Crystal	Space group	Case	Functional	Result	expt.
cubic calcium indium oxide	Fd-3m, #227	lattice fixed to that of CaY2O4	HSE06	calculated minimum direct band gap 2.988 eV	unstrained CaIn2O4 (Pnma): band gap 3.2 eV (powder, approximate, RuO2-loaded photocatalyst)
cubic tetrafluorosilane	I-43m, #217	-	PBE0-1/3	calculated minimum direct band gap 12.66 eV	-
orthorhombic RbMgAuTe2	Cmme, #67	-	PBEsol	calculated minimum direct band gap 2.025 eV	-
monoclinic GaAl3N4	C2/m, #12	(001) plane strained biaxially by -2%	OFR2	calculated minimum direct band gap 4.042 eV	Al0.75Ga0.25N (alloy, wurtzite, P63mc): band gap 5.25 eV (film, 300 K, deep-UV photoluminescence)
trigonal Na2ThP2	P-3m1, #164	uniaxial strain ε = +3% along [0001]	RS-DDH	calculated minimum direct band gap 2.285 eV	-
rhombohedral AgTaCl6	R-3, #148	-	HSE06	calculated minimum direct band gap 3.348 eV	-
trigonal GeSi2	P-3m1, #164	(0001) plane strained biaxially by -0.5%	GW (G0W0 from HSE06)	calculated minimum direct band gap 2.236 eV	-
trigonal K2InScS4	P-3m1, #164	-	r2SCAN-L	calculated minimum direct band gap 2.411 eV	-
orthorhombic In2Ga4PAs5	Pmm2, #25	uniaxial strain ε = -1.2% along [001]	PBEsol	calculated minimum direct band gap 0.253 eV	-
rhombohedral CaGeF6	R-3, #148	-	HSEsol+SOC	calculated minimum direct band gap 9.015 eV; G_VRH 15.99 GPa; Hill Young's modulus E_H 30.83 GPa; C11 29.54 GPa; C12 -13.90 GPa; C13 7.93 GPa	-
stibnite-type bismuth trisulfide	-	[010]–[100] shear strain: +3.6%	TASK	calculated minimum direct band gap 2.395 eV	Bi2S3 (Pnma): smallest direct gap 1.7 eV (electrodeposited film)
SrAuO2	C2/m	-	WC	calculated minimum direct band gap 1.728 eV	-
tetragonal indium(II) oxide	I4/mmm, #139	(001) plane strained biaxially by -1%	LDA	calculated minimum direct band gap 0.859 eV	-
orthorhombic strontium zirconium oxide	Imma, #74	-	HSE06	calculated minimum direct band gap 5.296 eV	-
MgZnO2	P4/mmm	-	evGW0@r2SCAN	calculated minimum direct band gap 5.328 eV	MgZnO2 (alloy, P63mc): band gap 4.5 eV (film)
Ca3Zn5O8	P3m1	-	evGW0@PBEsol	calculated minimum direct band gap 2.840 eV	-
cubic aluminium niobate	F-43m, #216	-	GW (G0W0 from HSE06)	calculated minimum direct band gap 7.871 eV	-
beta-BaHfP2O8	-	-	HISS	calculated minimum direct band gap 7.339 eV	-
rhombohedral ZnHg4Te5	R3m, #160	-	HSE06	calculated minimum direct band gap 0.193 eV	-
LuMoO4Cl	P-1	-	DSH+SOC	calculated minimum direct band gap 5.735 eV	-
Mg3PBrI2	Pm	-	r2SCAN+SOC	calculated minimum direct band gap 2.788 eV	-
monoclinic Cs2TlInBr4	P2/m, #10	-	r²SCAN	calculated minimum direct band gap 3.085 eV	-
monoclinic Cs2Li3I5	C2/m, #12	at 6 gigapascals	PBEsol	calculated minimum direct band gap 3.675 eV	-
tetragonal Rb2ZnO2	I4/mmm, #139	-	HSE06	calculated minimum direct band gap 3.391 eV	-